Calculated properties

At the DFT (r2SCAN) level, a magnesium dopant on a beryllium site (Mg_Be) (site 2 of 2) in ordered BeSn₀.₅Si₀.₅As₂ (#82) (substituted fraction x = 1/10) shows a lattice constant a of 5.521 Å, a lattice constant c of 11.02 Å, a mean distance from the doped site to its 4 nearest neighbours of 2.551 Å and a change in volume per atom of 2.123 %. According to DFT (r2SCAN), Ti incorporated on the K sublattice in cubic TaKO3 (1-in-8 replacement) has a lattice constant a of 4.001 Å and a change in volume per atom of 0.352 %. According to DFT (r2SCAN), RhCu₂Al₃ (#123) has a lattice constant a of 2.997 Å, a lattice constant c of 8.712 Å, a density of 6.597 g/cm³, a mean distance to the nearest neighbour of 2.565 Å and a shortest distance between two atoms of 2.562 Å. According to DFT-PBEsol, beta-BiTaO₄ has a lattice constant a of 5.556 Å, a lattice constant b of 7.682 Å and a lattice constant c of 7.745 Å. Experiment gives it a = 7.663, b = 5.588, c = 7.787 Å (neutron powder diffraction refinement, on the paper's own axes). According to DFT (r2SCAN), Ba2Zn4AlSn3 (P-4m2) has a lattice constant a of 4.658 Å and a lattice constant c of 11.36 Å. According to DFT (r2SCAN), a strontium dopant on a scandium site (Sr_Sc) in thortveitite (Sc₂Si₂O₇) (#12) (substituted fraction x = 1/6) has a lattice constant a of 6.608 Å, a lattice constant b of 8.707 Å, a lattice constant c of 4.674 Å, a mean distance from the doped site to its 6 nearest neighbours of 2.527 Å and a change in volume per atom of 3.399 %. According to r2SCAN+D3(BJ), an antimony dopant on a sulfur site (Sb_S) in SO₃ (#14) (x_Sb = 12.5%) has a lattice constant a of 5.972 Å, a lattice constant b of 4.124 Å, a lattice constant c of 9.061 Å, a mean distance from the doped site to its 2 nearest neighbours of 1.848 Å and a change in volume per atom of 1.500 %. According to DFT (r2SCAN), NaO (#194) has a lattice constant a of 3.680 Å and a lattice constant c of 8.325 Å. At the DFT-PBEsol level, ordered Sn₀.₂Ge₀.₈S₀.₈Te₀.₂ (#8) shows a lattice constant a of 6.746 Å, a lattice constant b of 3.895 Å and a lattice constant c of 16.52 Å. At the DFT (r2SCAN) level, TiPdNiSn (#216) shows a lattice constant a of 6.261 Å. At the DFT (r2SCAN) level, a tin dopant on an arsenic site (Sn_As) (site 1 of 3) in Al₆PAs₅ (#21) (substituted fraction x = 1/10) shows a lattice constant a of 5.653 Å, a lattice constant b of 17.25 Å, a lattice constant c of 5.665 Å, a mean distance from the doped site to its 4 nearest neighbours of 2.622 Å and a change in volume per atom of 2.407 %. At the DFT-PBEsol level, Sc₅Co₄Ga (#123) shows a lattice constant a of 3.115 Å, a lattice constant c of 15.75 Å, a density of 5.763 g/cm³, a mean distance to the nearest neighbour of 2.678 Å and a shortest distance between two atoms of 2.642 Å. According to DFT (r2SCAN), Pd7AgSe2 (I4/mmm) has a lattice constant a of 4.025 Å and a lattice constant c of 20.64 Å. At the DFT-PBEsol level, a (110) surface slab of ZrO₂ (thickness ≈ 7 Å) shows a lattice constant a of 5.658 Å, a lattice constant b of 10.66 Å, a mean distance to the nearest neighbour of 1.995 Å and a height between the outermost atoms of 5.868 Å. At the DFT (r2SCAN) level, an iron dopant on a platinum site (Fe_Pt) in Tl₂PtCl₆ (#225) (substituted fraction x = 1/4) shows a lattice constant a of 9.816 Å, a mean distance from the doped site to its 6 nearest neighbours of 2.317 Å and a change in volume per atom of -0.871 %. According to DFT (r2SCAN), a zirconium dopant on a niobium site (Zr_Nb) (site 1 of 2) in Nb₃W₅Mo₈ (#65) (x_Zr = 16.7%) has a lattice constant a of 3.180 Å, a lattice constant b of 4.518 Å, a lattice constant c of 36.08 Å, a mean distance from the doped site to its 8 nearest neighbours of 2.825 Å and a change in volume per atom of 0.580 %. According to DFT (r2SCAN), a fluorine dopant on an oxygen site (F_O) (6-fold site) in Li₃BiO₄ (#13) (x_F = 4.17%) has a lattice constant a of 5.210 Å, a lattice constant b of 6.275 Å, a lattice constant c of 5.309 Å, a mean distance from the doped site to its 6 nearest neighbours of 2.226 Å and a change in volume per atom of 1.173 %. At the DFT (r2SCAN) level, La₂Pt₃Zn₄In (#115) shows a lattice constant a of 4.172 Å and a lattice constant c of 11.46 Å. At the DFT (r2SCAN) level, a zinc dopant on an iron site (Zn_Fe) in FeRh₄Si₂ (#166) (substituted fraction x = 1/4) shows a lattice constant a of 4.062 Å, a lattice constant c of 20.00 Å, a mean distance from the doped site to its 8 nearest neighbours of 2.509 Å and a change in volume per atom of -0.164 %. At the DFT (r2SCAN) level, Ca3Ni7Zn2 (C2/m) shows a lattice constant a of 8.785 Å, a lattice constant b of 5.071 Å and a lattice constant c of 8.473 Å. According to DFT (r2SCAN), K₄SnO₄ (#2) has a lattice constant a of 6.501 Å, a lattice constant b of 6.511 Å and a lattice constant c of 9.752 Å. According to rVV10, an iron dopant on a copper site (Fe_Cu) in CuAs₂Se (#156) (substituted fraction x = 1/9) has a lattice constant a of 3.838 Å, a lattice constant c of 7.070 Å, a mean distance from the doped site to its 4 nearest neighbours of 2.335 Å and a change in volume per atom of 0.606 %. At the DFT-PBEsol level, a (001) surface slab of CsAgCl₂ (thickness ≈ 11 Å) shows a lattice constant a of 4.363 Å, a lattice constant b of 18.88 Å, a mean distance to the nearest neighbour of 2.739 Å and a height between the outermost atoms of 8.660 Å. According to hybrid DFT (HSE06), SiO₂ (#58) has a lattice constant a of 5.038 Å, a lattice constant b of 8.851 Å and a lattice constant c of 8.695 Å.